Calculated properties

CsKInBi (space group R3m), at a pressure of 2 GPa; MACE-MPA-0+D3(BJ) (machine-learned potential); volume: 37.9 Å³/atom
ZrCoNiZn (space group F222), +3% biaxial strain parallel to (110); DFT (r2SCAN); volume: 14.1 Å³/atom
Ba2MgS2Br2 (space group I4/mmm), +2.4% biaxial strain parallel to (001); SevenNet-0 (machine-learned potential); volume: 31.6 Å³/atom
Y2Cu2In (space group P4/mbm); DFT (r2SCAN); volume: 21.1 Å³/atom
C6H2Cl2N2O (space group P212121); r2SCAN+D3(BJ); volume: 13.2 Å³/atom
Ti5In (space group Cmmm), +1.5% uniaxial strain along [010]; DFT (PBEsol); volume: 17.2 Å³/atom
V3Ta5 (space group P4/mmm); PET-OMat-S (machine-learned potential); volume: 16.5 Å³/atom
NdScAs (space group I4/mmm); DFT (r2SCAN) (remark: doubtful: the cell isn't fully relaxed); volume: 24.4 Å³/atom
CaPdGa (space group P2_1/c); DFT (PBEsol); volume: 20.1 Å³/atom
LaFeGe3 (space group I4mm); optB88-vdW; volume: 19.4 Å³/atom; vs experiment: volume 19.01 Å³/atom (295 K, diffraction)
B11 TiAg; DFT (PBEsol); volume: 16.6 Å³/atom; vs experiment: TiAg (P4/mmm): volume 17.17 Å³/atom (diffraction)
ramsdellite TiO2 (space group Pnma), -1.5% uniaxial strain along [010]; hybrid DFT (HSE06); volume: 11.3 Å³/atom; vs experiment: unstrained TiO2 (Pnma): volume 11.43 Å³/atom (diffraction)
Fe6PtPd (space group Fm-3m), +1% axial strain in the [001] direction; WC; volume: 12.5 Å³/atom
Sc3SbIn2F14 (space group Imm2); DFT (PBEsol); volume: 15.0 Å³/atom
TiPt2SSe5 (space group P3m1); GFN1-xTB (tight binding) (remark: doubtful: it relaxed to a cell whose proportions differ from the given one's by over 8%); volume: 18.3 Å³/atom
Rb2SiF6 (space group Fm-3m); DFT (PBEsol); volume: 16.5 Å³/atom
ordered In0.5Al0.5Cl3 (space group C2); r2SCAN+rVV10; volume: 24.1 Å³/atom
Sc3InGa2Al4P10 (space group C2); DFT (PBEsol); volume: 22.2 Å³/atom
Ir2PtNi (space group P4/mmm); DFT (PBEsol); volume: 13.4 Å³/atom
ordered HgSe0.125Te0.875 (space group Pmm2); Stillinger-Weber (force field); volume: 33.0 Å³/atom
RuCo2CuNiAl5 (space group Amm2); hybrid DFT (HSE06); volume: 12.1 Å³/atom
LaPdZn (space group Pnma); HSE12s; volume: 22.1 Å³/atom
LuIn2BiTe4 (space group P2/m); DFT (PBEsol); volume: 31.9 Å³/atom
Mg2TiVIr2Zn2 (space group P-4m2); SevenNet-0 (machine-learned potential); volume: 15.2 Å³/atom